{"compound": "rhombohedral Al2ScGaO6", "space_group": "R3", "system": "(0001) biaxial strain, ε = -1%", "method": "PET-MAD-S 1.6 (machine-learned potential)", "volume [Å³/atom]": 9.3}
{"compound": "zinc-blende AlP", "space_group": "F-43m", "method": "SCAN", "volume [Å³/atom]": 20.5}
{"compound": "cubic K2TeCl6", "system": "under 1 GPa", "method": "r2SCAN", "calculated smallest direct gap [eV]": 2.897}
{"compound": "tetragonal CdBa2TeS6", "space_group": "I4/m", "system": "under 4.5 GPa", "method": "LDA", "volume [Å³/atom]": 23.7}
{"compound": "tetragonal Cd2SeTe", "space_group": "P-4m2", "method": "PBE", "shear modulus (Hill average) [GPa]": 14.01, "Young's modulus (Hill average) [GPa]": 37.57, "energy relative to the R3m structure [meV/atom]": -3.41}
{"compound": "rhombohedral Ga5As3Sb2", "space_group": "R3m", "system": "(0001) biaxial strain, ε = +0.5%", "method": "PBE", "energy relative to the unstrained cell [meV/atom]": 0.401, "mean in-plane stress, positive in tension [GPa]": 0.575}
{"compound": "delta′-NbN", "space_group": "P63/mmc", "method": "r2SCAN", "remark": "doubtful", "mean Fermi velocity [10⁵ m/s]": 4.592}
{"compound": "tetragonal NbHfC2", "space_group": "P4/mmm", "system": "(100) biaxial strain, ε = +1.6%", "method": "PBE", "lowest optical phonon at the zone centre (negative if imaginary) [cm⁻¹]": 176.1}
{"compound": "monoclinic Sn2CdMgSe4", "space_group": "P2/m", "method": "rev-vdW-DF2", "calculated band gap [eV]": 0.00}
{"compound": "monoclinic RbOH", "space_group": "P21/m", "system": "biaxially strained by +1.5% in the (010) plane, cell otherwise fixed", "method": "HSE06", "calculated smallest direct gap [eV]": 4.935}
{"compound": "rock-salt CaS", "space_group": "Fm-3m", "method": "GW (G0W0@PBE)", "calculated smallest direct gap [eV]": 5.162, "experiment": "smallest direct gap = 5.34 eV"}
{"compound": "rhombohedral GaIn3N4", "space_group": "R3m", "method": "PET-OMat-S (machine-learned potential)", "formation energy [eV/atom]": -0.05}
{"compound": "Li7TaO6", "space_group": "R3", "system": "+4.5% uniaxial strain along [0001], other dimensions held", "method": "LDA", "mean distance to the nearest neighbour [Å]": 1.907, "shortest distance from Li to its first shell of neighbours [Å]": 1.848, "longest distance from Li to its first shell of neighbours [Å]": 2.072}
{"compound": "trigonal Mg3SbBi", "space_group": "P3m1", "method": "PBEsol", "remark": "without LO-TO splitting", "highest zone-center phonon [cm-1]": 240}
{"compound": "CrFeB8", "space_group": "P2/m", "system": "+2.4% biaxial strain in the (001) plane, other dimensions held", "method": "PBEsol", "energy relative to the unstrained cell [meV/atom]": 15.22, "mean in-plane stress, positive in tension [GPa]": 14.01}
{"compound": "trigonal Re2SSe3", "space_group": "P3m1", "system": "at the lattice parameters of W2SSe3", "method": "vdW-DF-cx", "calculated band gap [eV]": 0.00}